Simulation summary

| compound | symmetry | system | functional | remark | result | experiment |
|---|---|---|---|---|---|---|
| GeSi3O8 | #65 | +1.12% shear strain between [010] and [001] | LDA | - | theoretical bandgap 3.96 eV | - |
| cubic CsPbF3 | #221 | - | PBEsol | - | D_calc 5.938 g/cm^3; mean nearest-neighbour distance 2.602 Å; unit-cell edge length a 4.807 Å; average distance from the F site to its 2 nearest neighbors 2.403 Å | density = 6 g/cm³, a = 4.775 Å (diffraction) |
| YInN2 | #123 | - | PBE | without LO-TO splitting | highest-frequency Γ mode without LO–TO splitting 445 cm-1 | - |
| MnPBr | #29 | spins ferromagnetic | PBE | - | volume per atom 17.1 Å³/atom | - |
| zinc blende HgO | - | - | PW91 | - | polycrystalline longitudinal elastic wave velocity vl 3.048 km/s; polycrystalline shear wave velocity 0.774 km/s; Debye temperature derived from elastic moduli 99.32 K | - |
| GeSiN2O | #4 | +0.75% biaxial strain in the (100) plane | PET-OMat-S (machine-learned potential) | - | volume per atom 13.3 Å³/atom | - |
| Hf2NbTi2C5 | #44 | - | PBEsol | - | density of electronic states g(E) within roughly 0.2 eV on either side of the Fermi level 0.221 states/eV per atom | - |
| InGa2N3 | Cm | -1% uniaxial strain along [010] | PW91 | doubtful | direction-averaged hole mass mh (harmonic mean) 0.186 m0 | - |
| IrPtCu6 | #187 | - | MACE-MPA-0 (machine-learned potential) | - | formation energy 0.01 eV atom⁻¹ | - |
| Ta2Nb2CN3 | P-6m2 | +0.8% biaxial strain in the (0001) plane | PBE | doubtful | density of electronic states g(E) within roughly 0.2 eV on either side of the Fermi level 0.389 states/eV per atom; E(ε) − E(0) 1.807 meV per atom | - |
| Bi4SbO4Br | #12 | - | PBE | - | average distance from the Sb site to its 4 nearest neighbors 3.279 Å | - |
| Lu2O2S | #164 | - | MACE-MPA-0 (machine-learned potential) | - | volume per atom 15.3 Å³/atom | - |
| W3NbS8 | #187 | +3% biaxial strain in the (0001) plane | GFN1-xTB (tight binding) | - | density of electronic states g(E) within roughly 0.4 eV on either side of the Fermi level 0.261 states/eV per atom; E(ε) − E(0) 19.59 meV per atom; mean in-plane stress (negative in compression) 5.791 GPa | - |
| CaMgSi | #62 | +1.6% uniaxial strain along [001] | HSE06 | doubtful: the step to a band edge, which was taken from another method's bands, may not hold here | theoretical direct band gap 0.434 eV | unstrained CaMgSi (Pnma): band gap = 0.26 eV (photoemission) |
| Sr2HfNbO6 | P4/mmm | - | PBEsol | - | D_calc 6.761 g/cm^3; mean nearest-neighbour distance 2.188 Å; unit-cell edge length a 4.049 Å; length of lattice vector c 8.127 Å; average distance from the Nb site to its 4 nearest neighbors 2.017 Å | - |
| ZrNbN2 | #123 | +3.6% biaxial strain in the (001) plane, other dimensions held | AM05 | - | density of electronic states g(E) within roughly 0.2 eV on either side of the Fermi level 0.499 states/eV per atom | - |